First-principles data

formula  space group  case  theory  remark  calculated E_g [eV]  expt.
HfNb  Cmmm  -  PW91  -  0.00  HfNb (phase not stated): band gap 0 eV (a metal, no gap)
HgSc2S4  I-4  under an applied pressure of 2 GPa  GLLB-SC  -  3.70  -
Cu2InGaSe4  I-42m  uniaxial strain ε = +2.25% along [001]  DFT (PBE)  -  0.00  -
NaH4N3C3O4  P-1  +2% uniaxial strain along [001]  HSE06@PBE  -  6.24  unstrained NaH4N3C3O4 (P-1): optical gap 5.06 eV (powder, UV/Vis absorption edge)
NbS2F  Amm2  -  DFT (PBEsol)  doubtful: the gap is so narrow that the bands may be crossed or inverted  0.02  -
hexagonal lanthanum(III) bromide  -  -  hybrid DFT (HSE06)  -  4.56  band gap 5.3 eV
ordered Mg0.25Zn0.75O  I-42m  (001) biaxial strain, ε_∥ = +1.5%, ε_⊥ = 0  GLLB-SC  -  3.08  Mg0.25Zn0.75O (alloy, P63mc): band gap 3.83 eV (film, optical absorption)
Li2TaNbO6  Pmm2  -  DFT (PBE)  -  1.91  -
EuFe2PAs  I4mm  uniaxial strain ε = -2.4% along [100]  r²SCAN+rVV10  -  0.00  -
CaPb2Zr3O9  Amm2  -  DFT (PBEsol)  -  3.10  -
Fe3Ni3AlSb  Amm2  -  AM05  -  0.00  -
hexagonal InGaO3  P63/mmc  -  DFT (LDA)  -  1.49  InGaO3 (β-Ga2O3 type, C2/m): band gap 3.3 eV (approximate)